DFT results

Q: What does PBE+U give for Ti2FeCdO6 (Pmc21, #26)?
A: The lattice parameter a is 7.617 Å, the cell parameter along the b axis is 5.275 Å and the lattice parameter c is 5.448 Å.

Task: estimate the PBE+U result for V6Pb2SrO18 (R3m, #160).
Answer: lattice parameter a 9.891 Å and lattice parameter c 13.26 Å

Q: What does DFT (PBE) give for Sn2InAg5 (Pmm2, #25) (under 2 GPa)?
A: The lattice parameter a is 4.850 Å, the cell parameter along the b axis is 6.280 Å, the lattice parameter c is 5.254 Å, the density ρ is 9.251 g/cm³, the average nearest-neighbor distance is 2.974 Å and the shortest In nearest-neighbour distance is 2.968 Å.

Q: What does DFT (PBEsol) give for Pb2RbAsBr2 (P-6m2, #187)?
A: The lattice parameter a is 4.284 Å, the lattice parameter c is 12.26 Å, the density ρ is 6.261 g/cm³ and the average nearest-neighbor distance is 3.160 Å.

Task: estimate the DFT (PBE) result for AlGa5P6 (Cm, #8).
Answer: lattice parameter a 12.91 Å, cell parameter along the b axis 3.894 Å, lattice parameter c 11.01 Å, density ρ 3.726 g/cm³, average nearest-neighbor distance 2.382 Å and ∠(a, c) of the conventional cell 115.2 deg

Q: What does DFT (PBEsol) give for AlBa3As3 (Cmce, #64) ((001) in-plane biaxial strain of +1.5%)?
A: The lattice parameter a is 20.01 Å, the cell parameter along the b axis is 6.918 Å, the lattice parameter c is 13.11 Å, the density ρ is 4.857 g/cm³, the average nearest-neighbor distance is 2.855 Å and the shortest Al nearest-neighbour distance is 2.514 Å.
Experimentally, AlBa3As3 (Cmce) has a = 19.854 Å (single crystal, 200 K, single-crystal X-ray diffraction, on the paper's own axes). Experimentally, unstrained AlBa3As3 (orthorhombic, Cmce) has a density of 4.87 g/cm³ (200 K, from X-ray cell).

Task: estimate the DFT (PBEsol) result for CdZn5O6 (Cm) (+1.6% uniaxial strain along [001]).
Answer: lattice parameter a 12.02 Å, cell parameter along the b axis 3.266 Å, lattice parameter c 7.954 Å, density ρ 5.904 g/cm³, average nearest-neighbor distance 1.989 Å and shortest O nearest-neighbour distance 1.948 Å

Task: estimate the DFT (PBE) result for GeSi5N8 (R-3m, #166).
Answer: lattice parameter a 5.575 Å, lattice parameter c 13.72 Å, density ρ 4.385 g/cm³ and average nearest-neighbor distance 1.833 Å

Task: estimate the DFT (PBEsol) result for Sn2MgO5 (Cmcm, #63) (-1% [010] uniaxial strain).
Answer: lattice parameter a 3.963 Å, cell parameter along the b axis 10.25 Å, lattice parameter c 10.23 Å, density ρ 5.462 g/cm³, average nearest-neighbor distance 2.015 Å and shortest O nearest-neighbour distance 1.969 Å

Task: estimate the DFT (PBEsol) result for SnSi3O8 (Immm) (+1.5% biaxial strain in the (010) plane).
Answer: lattice parameter a 5.741 Å, cell parameter along the b axis 6.022 Å, lattice parameter c 6.345 Å, density ρ 5.010 g/cm³, average nearest-neighbor distance 1.816 Å and shortest Si nearest-neighbour distance 1.764 Å

Q: What does r2SCAN meta-GGA give for dizinc stannate (Pbam, #55) ((001) in-plane biaxial strain of +1%)?
A: The lattice parameter a is 5.250 Å, the cell parameter along the b axis is 9.687 Å, the lattice parameter c is 3.233 Å, the density ρ is 6.332 g/cm³, the average nearest-neighbor distance is 1.964 Å and the shortest O nearest-neighbour distance is 1.937 Å.
In experiments on unstrained Zn2SnO4 (spinel, Fd-3m), the density is 6.393 g/cm³ (X-ray density).

Task: estimate the DFT (PBEsol) result for gamma-phosphorus(V) nitride.
Answer: lattice parameter a 2.618 Å, cell parameter along the b axis 12.91 Å, lattice parameter c 4.410 Å, density ρ 3.630 g/cm³, average nearest-neighbor distance 1.667 Å and shortest N nearest-neighbour distance 1.581 Å
In experiments on P3N5 (Imm2), a = 2.613, b = 12.872, c = 4.4 Å (diffraction, on the paper's own axes) and the density is 3.65 g/cm³ (γ).

Q: What does DFT (PBE) give for ScYSi2O7 (C2, #5) ((001) in-plane biaxial strain of -1.5%)?
A: The lattice parameter a is 6.649 Å, the cell parameter along the b axis is 8.644 Å, the lattice parameter c is 4.801 Å, the density ρ is 3.708 g/cm³, the average nearest-neighbor distance is 1.735 Å and the shortest Sc nearest-neighbour distance is 2.106 Å.

Q: What does rev-vdW-DF2 give for Ge3Sn2C3 (P3m1)?
A: The lattice parameter a is 2.997 Å, the lattice parameter c is 16.75 Å, the density ρ is 6.262 g/cm³, the average nearest-neighbor distance is 2.058 Å, the shortest Sn nearest-neighbour distance is 2.218 Å and the maximum first-shell bond length around tin is 2.997 Å.

Task: estimate the DFT (PBEsol) result for Si2CGe (Pm, #6).
Answer: lattice parameter a 5.771 Å, cell parameter along the b axis 3.461 Å, lattice parameter c 6.132 Å, density ρ 3.818 g/cm³, average nearest-neighbor distance 2.051 Å and ∠(a, c) of the conventional cell 90.23 deg

Task: estimate the DFT (PBEsol) result for SnNi2Co2Ge (P3m1, #156) (under 5 GPa).
Answer: lattice parameter a 4.031 Å, lattice parameter c 5.102 Å, density ρ 9.866 g/cm³, average nearest-neighbor distance 2.392 Å and ⟨dNN⟩ (Sn site, 14-fold coordination) 2.711 Å

Task: estimate the DFT (PBEsol) result for TiHfPbSrO6 (Pmm2, #25).
Answer: lattice parameter a 5.619 Å, cell parameter along the b axis 5.642 Å, lattice parameter c 4.146 Å, density ρ 7.798 g/cm³, average nearest-neighbor distance 2.057 Å and shortest Sr nearest-neighbour distance 2.633 Å

Task: estimate the PBE+U result for Ba5Fe2RuO10 (I4/mmm).
Answer: lattice parameter a 5.587 Å and lattice parameter c 19.11 Å

Q: What does DFT (PBEsol) give for tetragonal perovskite TaSrNO2?
A: The lattice parameter a is 5.595 Å, the lattice parameter c is 8.201 Å, the density ρ is 8.140 g/cm³, the average nearest-neighbor distance is 2.138 Å, the shortest O nearest-neighbour distance is 2.019 Å and the maximum first-shell bond length around oxygen is 2.019 Å.
When TaSrNO2 (I4/mcm) is measured, a = 5.702, c = 8.054 Å (tetragonal perovskite).

Task: estimate the DFT (PBEsol) result for Al3In3Sb3PAs2 (Cm, #8) (under 0.5 GPa).
Answer: lattice parameter a 15.94 Å, cell parameter along the b axis 4.247 Å, lattice parameter c 10.18 Å, density ρ 4.871 g/cm³, average nearest-neighbor distance 2.557 Å and shortest Al nearest-neighbour distance 2.406 Å

Task: estimate the DFT (PBEsol) result for VTa2C3 (Immm, #71) ((100) in-plane biaxial strain of -1.2%).
Answer: lattice parameter a 3.106 Å, cell parameter along the b axis 4.313 Å, lattice parameter c 9.121 Å, density ρ 12.20 g/cm³, average nearest-neighbor distance 2.150 Å and shortest C nearest-neighbour distance 2.144 Å

Q: What does DFT-LDA give for Hg6ZnS7 (I-4m2)?
A: The lattice parameter a is 4.056 Å, the lattice parameter c is 40.62 Å, the density ρ is 7.423 g/cm³, the average nearest-neighbor distance is 2.482 Å, the shortest Zn nearest-neighbour distance is 2.341 Å and the maximum first-shell bond length around zinc is 2.341 Å.

Q: What does DFT (PBEsol) give for NaCl-type lithium bromide (under 15 GPa)?
A: The lattice parameter a is 4.929 Å, the density ρ is 4.818 g/cm³, the average nearest-neighbor distance is 2.464 Å, the shortest Li nearest-neighbour distance is 2.464 Å, the maximum first-shell bond length around lithium is 2.464 Å and the relative volume variation is -24.38 %.
Measurements on LiBr (rock-salt, Fm-3m) at ambient pressure find a = 5.5 Å (powder X-ray diffraction) and a density of 3.46 g/cm³.

Task: estimate the DFT (PBE) result for a sheet of TiSnS4 (-1.5% uniaxial strain along a shortest lattice vector).
Answer: lattice parameter a 3.496 Å, cell parameter along the b axis 6.326 Å, average nearest-neighbor distance 2.480 Å, separation of the outermost nuclei along the surface normal 2.921 Å, shortest Ti nearest-neighbour distance 2.445 Å and maximum first-shell bond length around titanium 2.500 Å